Simulation summary

hexagonal Laves phase Fe₂Ti, uniaxial strain ∥ [0001]: +3.6%, transverse dimensions constant; DFT-PBEsol (remark: doubtful); electronic density of states near the Fermi level (within about 0.4 eV) 1.161 states/eV per atom; spin polarization near the Fermi level -6.84 %; max. atomic spin moment ms 1.729 μB [measured: Fe2Ti (P63/mmc): ordered moment 1.4 μB (for Fe, the largest, on the 6h site, at 4 K)]
ordered Hf₀.₁₂₅Ti₀.₈₇₅Si (Pm), uniaxial strain ∥ [100]: -2.4%, transverse dimensions constant; DFT (r2SCAN); electronic density of states near the Fermi level (within about 0.4 eV) 0.344 states/eV per atom; E_strained − E_unstrained 8.891 meV/atom; axial stress under uniaxial loading (tensile positive) -8.156 GPa
Hf₅Pt₃Si₈ (Pm); DFT-PBEsol; electronic density of states near the Fermi level (within about 0.4 eV) 0.370 states/eV per atom
CoNi₃Pt₂Si₆ (P4mm), -0.5% (001) biaxial strain; PW91; electronic density of states near the Fermi level (within about 0.4 eV) 0.274 states/eV per atom
ordered Si₁.₅Ge₀.₅C (Cm); DFT (LDA); electronic density of states near the Fermi level (within about 0.4 eV) 0.133 states/eV per atom
CsS₆Te₂ (R3̄m); DFT-PBEsol; electronic density of states near the Fermi level (within about 0.4 eV) 0.524 states/eV per atom
Ti2SiGe (P21/m), +1% biaxial strain in the (001) plane; r2SCAN+D3(BJ); electronic density of states near the Fermi level (within about 0.4 eV) 0.419 states/eV per atom
Si6CGe5 (P3m1), +1.5% biaxial strain in the (0001) plane; DFT-PBE; electronic density of states near the Fermi level (within about 0.4 eV) 0.080 states/eV per atom
ordered Hf₀.₂₅Zr₀.₃₇₅Ti₀.₃₇₅N (P2/m); DFT-PBE; electronic density of states near the Fermi level (within about 0.4 eV) 0.362 states/eV per atom
MoReS₈W₂ (P6̄m2), at 1.5 gigapascals; DFT (LDA); electronic density of states near the Fermi level (within about 0.4 eV) 0.297 states/eV per atom
CoNi₄Si₁₀ (I4/mmm), +0.5% (001) biaxial strain; DFT-PBEsol; electronic density of states near the Fermi level (within about 0.4 eV) 0.233 states/eV per atom; E_strained − E_unstrained 0.217 meV/atom; mean biaxial stress (tension positive) 0.848 GPa
ordered Mo₀.₅W₀.₅AlN₂ (P3m1), uniaxial strain ∥ [0001]: +1.5%, transverse dimensions constant; DFT-PBE; electronic density of states near the Fermi level (within about 0.4 eV) 0.583 states/eV per atom
TiHfCo2Si2 (P21/m), on the lattice of TiVCo2Si2; DFT-PBEsol; electronic density of states near the Fermi level (within about 0.4 eV) 0.700 states/eV per atom
BaO₉Pb₃Sr₂ (P4/mmm); DFT-PBE (remark: doubtful); electronic density of states near the Fermi level (within about 0.4 eV) 0.125 states/eV per atom
Sc2AlB3N6 (P3m1); r2SCAN+rVV10; electronic density of states near the Fermi level (within about 0.4 eV) 0.319 states/eV per atom
Ba (barium) (P6/mmm); AM05; electronic density of states near the Fermi level (within about 0.4 eV) 1.640 states/eV per atom